Computed values

r²SCAN predicts that triclinic Be7Ni8Cr14Sn2O40 [P1] has a maximum magnetic moment on an individual atom of 2.48 Bohr magnetons, a magnetic polarization J of 0.03 T and an energetic preference for ferromagnetism over the lowest-lying alternative ordering of -37.6 meV per magnetic atom.

r2SCAN+U predicts that triclinic FeZrO4 [P1] has a maximum magnetic moment on an individual atom of 3.87 Bohr magnetons, a magnetic polarization J of 0.03 T and an energetic preference for ferromagnetism over the lowest-lying alternative ordering of -196 meV per magnetic atom.

r²SCAN gives Tl3LuCd4Zn6Mn2Sc2S18 [P-3m1] a maximum magnetic moment on an individual atom of 4.14 Bohr magnetons, a magnetic polarization J of 0.00 T and an energetic preference for ferromagnetism over the lowest-lying alternative ordering of -117 meV per magnetic atom.

r2SCAN+U gives tetragonal MnTaO4 [I4_1md] a maximum magnetic moment on an individual atom of 3.41 Bohr magnetons, a magnetic polarization J of 0.69 T and an energetic preference for ferromagnetism over the lowest-lying alternative ordering of 14 meV per magnetic atom.

r2SCAN+U predicts that LiFeP2O7 [C2] has a maximum magnetic moment on an individual atom of 4.05 Bohr magnetons, a magnetic polarization J of 0.00 T and an energetic preference for ferromagnetism over the lowest-lying alternative ordering of -15 meV per magnetic atom. As measured, LiFeP2O7 (P21) has an ordered moment of 4.6 μB (for Fe, at 1.5 K).

SCAN gives cubic LaMnGa3 [Pm-3m] a maximum magnetic moment on an individual atom of 2.15 Bohr magnetons, a magnetic polarization J of 0.00 T, a magnitude of the spin polarization at the Fermi level of 0.00 % and an energetic preference for ferromagnetism over the lowest-lying alternative ordering of -246 meV per magnetic atom.

r2SCAN+rVV10 predicts that tetragonal MoGe3P5 [P4/nmm] has a maximum magnetic moment on an individual atom of 0.41 Bohr magnetons, a magnetic polarization J of 0.00 T, a magnitude of the spin polarization at the Fermi level of 0.00 % and an energetic preference for ferromagnetism over the lowest-lying alternative ordering of -5 meV per magnetic atom.

r2SCAN+U gives orthorhombic Ni2Ga2O5 [Cmcm] a maximum magnetic moment on an individual atom of 1.69 Bohr magnetons, a magnetic polarization J of 0.00 T and an energetic preference for ferromagnetism over the lowest-lying alternative ordering of -50 meV per magnetic atom.

r2SCAN+rVV10 predicts that tetragonal CoMn2S3 [P-4m2] has a maximum magnetic moment on an individual atom of 4.07 Bohr magnetons, a magnetic polarization J of 0.00 T and an energetic preference for ferromagnetism over the lowest-lying alternative ordering of -219 meV per magnetic atom.

r2SCAN+U predicts that tetragonal NiPd2O3 [P4_2/mmc] has a maximum magnetic moment on an individual atom of 1.53 Bohr magnetons, a magnetic polarization J of 0.00 T, a magnitude of the spin polarization at the Fermi level of 0.00 % and an energetic preference for ferromagnetism over the lowest-lying alternative ordering of -13.5 meV per magnetic atom.

r²SCAN predicts that LuV2Fe10 [Immm] has a maximum magnetic moment on an individual atom of 2.87 Bohr magnetons, a magnetic polarization J of 1.34 T and a magnitude of the spin polarization at the Fermi level of 19 %. As measured, LuV2Fe10 (ThMn12 type, I4/mmm) has a saturation moment per atom of 1.19 μB (4.2 K).

r2SCAN+rVV10 predicts that tetragonal La4AsO2 [I4/mmm] (remark: the magnetic order is undecided) has a maximum magnetic moment on an individual atom of 0.10 Bohr magnetons, a magnetic polarization J of 0.04 T and a magnitude of the spin polarization at the Fermi level of 22 %.